Calculated properties

Q: What does PBEsol give for Be3CuMo2 in P63/mmc, #194?
A: The λ⟨ω²⟩ is 361 meV² and the logarithmically averaged phonon energy ħω_log is 33.0 meV.

Task: estimate the PBEsol result for TcRh2 in R-3m.
Answer: line resistivity at 8 nm linewidth and 300 K (square cross-section) 13.0 μΩ cm

Q: What does r2SCAN+rVV10, from the Fermi surface give for TiP-type ZrAs in P63/mmc?
A: The directionally averaged Drude plasma energy is 2.97 eV.

Q: What does r²SCAN give for Pd2MgK2 in P4/nmm, #129?
A: The density is 3.00 g/cc, the energy above the convex hull of competing phases is 135 meV atom⁻¹, the atomization energy per atom is 2.54 eV/atom and the total DOS at the Fermi energy is 0.44 per eV per atom.

Q: What does r²SCAN give for GdCN2F in Cmcm, #63?
A: The density is 5.96 g/cc, the energy above the convex hull of competing phases is 9 meV atom⁻¹ and the atomization energy per atom is 6.24 eV/atom.

Task: estimate the HSE06+D3 result for ordered Sn0.5Si0.5 in P63mc, #186.
Answer: computed smallest direct gap 0.81 eV, computed band gap including spin-orbit coupling 0.71 eV, density 4.66 g/cc and energy above the convex hull of competing phases 155 meV atom⁻¹

Task: estimate the r²SCAN result for SrSnGe in Cmcm.
Answer: V/N 29.6 Å³ per atom

Q: What does r2SCAN+rVV10 give for Sr5Cd2Se7 in C2/m?
A: The density is 5.14 g/cc, the energy above the convex hull of competing phases is 59 meV atom⁻¹ and the atomization energy per atom is 4.09 eV/atom.

Task: estimate the a learned potential, which relaxed it where DFT didn't result for RhTi4C3 in R-3m, #166.
Answer: equilibrium volume predicted by a machine-learned interatomic potential 11.35 Å³ per atom, MLFF formation energy at the MLFF-optimized geometry -0.837 eV/atom and distance to the convex hull for the structure optimised solely with a machine-learnt potential 42 meV atom⁻¹

Q: What does r2SCAN+rVV10, from the Fermi surface give for Zr2BBr2 in R-3m, #166?
A: The directionally averaged Drude plasma energy is 3.58 eV.

Task: estimate the r2SCAN+rVV10 result for FeInSe2 in C2/m.
Answer: net magnetic moment μ 0.00 μB per atom

Q: What does DD-r2SCANH with spin-orbit coupling give for hexagonal GaS?
A: The smallest vertical gap relative to the band gap Eg, both from DD-r2SCANH is 0.48 eV.

Experimentally, AlLiSe2 (Pna21) has a band gap of 3.6 eV (powder, optical band gap).
Q: What does HSE06 give for AlLiSe2 in I-42d, #122?
A: The computed smallest direct gap is 3.97 eV.

Task: estimate the HSE06, of the electrons alone, at long wavelengths result for WTiLi2O6 in R3, #146.
Answer: double refraction 0.368 and refraction index 2.000

Task: estimate the DD-r2SCANH with spin-orbit coupling result for WSc2O6 in P321, #150.
Answer: computed band gap 5.12 eV

Experiment gives ThAl2 (P6/mmm) a formation enthalpy of -140 kJ/mol, or -0.485 eV/atom (298 K, direct synthesis calorimetry).
Q: What does r²SCAN give for ThAl2 in I41/amd?
A: The ΔEf is -0.50 eV/atom.